Calculated properties

[GFN1-xTB (tight binding)] orthorhombic As1 Ga7 P6 (Imm2, #44), ε_[100] = +2%, uniaxial: strain energy per atom = 2.684 meV/atom, longitudinal stress in uniaxial tension (+) or compression (−) = 1.868 GPa
[MACE-MPA-0 (machine-learned potential)] tetragonal Ag1 Mo1 (P4/nmm, #129): E_form = 0.42 eV/atom
[PET-OMat-S (machine-learned potential)] hexagonal Bi1 Se1 (P6₃/mmc, #194): E_form = -0.14 eV/atom [experimental value: Bi1 Se1 (P-3m1): formation enthalpy -46.1 kJ/mol, or -0.2389 eV/atom (298.15 K)]
[GGA-PBE] tetragonal Hf3 O8 Ti1 (P-4m2, #115) (remark: doubtful: it includes the strain energy of another functional's geometry): E_form = -3.23 eV/atom
[GGA-PBE] In3GaP4 (Cm): unit-cell parameter a = 15.32 angstrom, b-axis length = 4.124 angstrom, length of lattice vector c = 7.147 angstrom, mass density = 4.469 g cm⁻³, mean NN distance = 2.485 angstrom, β angle of the conventional unit cell = 117.7 degrees
[GGA-PBEsol] HfZrTi2O8 (Pm), +1.5% uniaxial strain along [010]: largest Ti–ligand distance in the first coordination shell = 1.996 angstrom, mean lateral strain ε_lat = -0.162 %
[HSE06@PBE] cubic ZrO₂ (Fm-3m, #225): theoretical smallest direct gap = 5.705 eV [experimental value: ZrO2 (monoclinic, P21/c): smallest direct gap 5.3 eV (electron energy loss spectroscopy)]
[MS2] cubic Al1 Nb6 P1 (Pm-3, #200): mean density of states in a window of roughly ±0.2 eV centred on EF = 1.076 states/eV per atom